Computed values

Within WC, ideal beta-cristobalite GeO$_{2}$ is found to have an atomic volume of 21 Å^3/atom. Experimentally, GeO2 (P42/mnm) has a volume of 9.26 Å³/atom (diffraction).